| Crystal | Space group | System | Theory | Remark | Result | measured |
|---|---|---|---|---|---|---|
| Al4PtNi3 | Im-3m, no. 229 | - | SCAN | - | density of states within about 0.4 eV of the Fermi level 0.413 states/eV per atom | - |
| TiB2 | P6/mmm, no. 191 | fixed MgB2 cell | DFT (PBE) | - | density of states within about 0.2 eV of the Fermi level 0.140 states/eV per atom | - |
| Zr2Ag | I4/mmm | - | PET-OMat-S (machine-learned potential) | without LO-TO splitting | top optical phonon 193 cm⁻¹ | - |
| zinc-blende ZnS | F-43m, no. 216 | under biaxial strain of -1.2% in the (001) plane | DFT (PBE) | - | computed band gap 2.0 eV | unstrained ZnS (cubic, F-43m): band gap = 3.8 eV (single crystal) |
| CaC2-I | I4/mmm | at 5 GPa | DFT (PBEsol) | - | volume 14 Å³ per atom | CaC2 (P-1) at ambient pressure: volume = 16.32 Å³/atom (diffraction) |
| Ag4CdMg3 | Im-3m, no. 229 | - | DFT (PBEsol) | - | energy of formation -0.2 eV per atom | - |
| cristobalite-type BPO4 | I-4 | +1.5% biaxial strain in the (001) plane, other dimensions held | optB86b-vdW | - | mean electron mass 0.58 electron masses | - |
| A-type Y2O3 | P-3m1, no. 164 | - | rSCAN | - | computed band gap 4.7 eV | Y2O3 (Ia-3): band gap = 5.6 eV (approximate) |